When Sn2Ge3Se2TeS2 [No. 8] is calculated with SevenNet-l3i5 (machine-learned potential), the incompressibility is 23 GPa.
When CdHgSTe [R3m] is calculated with PBEsol, the incompressibility is 48 GPa.
We ran MS2 on Zr2AlN [P63/mmc] and found that its density of states within about 0.4 eV of the Fermi energy is 0.360 states/eV per atom.
When LaSc3 [Pm-3m] is calculated with PBEsol, the computed energy band gap is 0.00 eV.
We ran LDA on an O substitutional on F (O_F) in KWN2F [No. 47] (site fraction 1/6) and found that its ΔE_sub is -0.91 eV.
We ran rVV10 on a 2D form of Sb2S3 [No. 12] (N = 2 layers) and found that its electron affinity is 4.95 eV.
We ran PBE on PbSbAsO6 [P312] and found that its incompressibility is 103 GPa.
When a Ga substitutional on Sn (Ga_Sn) (site 3 of 3) in Ge5Sn3 [No. 6] (dopant: Ga, 16.7%) is calculated with PBE, the density of states within about 0.4 eV of the Fermi energy is 0.170 states/eV per atom.
We ran HSE06@PBE on GaAl2PAs2(010) [No. 44] (12.0 Å thick film) and found that its electron affinity is 3.90 eV.
When the (110) surface of Au [Im-3m] (4.7 Å film) is calculated with AM05, the workfunction is 5.39 eV. In experiments on Au (fcc, Fm-3m), the work function is 5.37 eV ((110) face).
When AlGa3F12 [No. 229] is calculated with PET-MAD-S 1.6 (machine-learned potential), the incompressibility is 128 GPa.
We ran MS2 on a sheet of HfSSe [P2/m] (4 layers) and found that its VBM depth below vacuum is 5.97 eV.
When a 2D form of GeBiSbSe4 [No. 160] (layer count 1) is calculated with r2SCAN+rVV10, the computed smallest direct gap is 0.504 eV.
When a neutral Sb interstitial in NiSb2 [Pnnm] (24-atom cell) is calculated with r²SCAN, the greatest distance moved by any host atom is 2.299 Å.
We ran SevenNet-0 (machine-learned potential) on a C substitutional on N (C_N) (site 1 of 2) in beta-Si3N4 (site fraction 1/16) and found that its ΔE_sub is 3.63 eV.
When a B substitutional on Si (B_Si) in 3C-SiC (site fraction 1/16) is calculated with PW91, the computed largest Eg near the Fermi energy is 1.379 eV and the computed energy gap between occupied and unoccupied states is 0.000 eV. When undoped SiC (β (cubic, 3C), F-43m) is measured, the band gap is 2.3 eV.
We ran PET-MAD-S 1.6+D3(BJ) (machine-learned potential) on 4H-Ge(10-10) [No. 194] (slab thickness 3.5 Å, H-passivated) and found that its surface formation energy with respect to the bulk and H2 molecules is 0.442 J/m².
We ran revTPSS on alpha-SrSi2(001) (8.1 Å thick film) (remark: doubtful) and found that its workfunction is 3.44 eV.
When neutral C in an interstitial position (C_i) in SnPtTe4 [No. 10] (24-atom supercell, referenced to the pure elements) is calculated with TPSS (remark: doubtful: it includes the strain energy of another functional's geometry), the defect formation enthalpy ΔHf is 3.70 eV.
When the (100) face of stishovite (SiO2) [No. 136] (6.3 Å thick film) is calculated with r²SCAN, the computed energy band gap is 5.28 eV. Measurements on bulk SiO2 (P42/mnm) find an optical gap of 8.75 eV (single crystal, 290 K, optical absorption threshold).
When a neutral missing Mo atom (v_Mo) (site 2 of 2) in WMo3C4 [No. 25] (32-atom supercell, referenced to the pure elements) is calculated with PW91 (remark: doubtful: it includes the strain energy of another functional's geometry), the defect formation enthalpy ΔHf is 5.91 eV.
We ran PET-OMat-S (machine-learned potential) on Sn2GeSi [No. 160] and found that its mean atomic volume is 29.0 Å³/atom.
When a 2D form of Mo2S3Te [No. 11] (N = 2 layers) is calculated with HSE06, the computed smallest direct gap is 1.843 eV.
When the (11-20) surface of Ga2AlP3 [P3m1] (3.9 Å film) is calculated with PBEsol, the VBM depth below vacuum is 5.73 eV.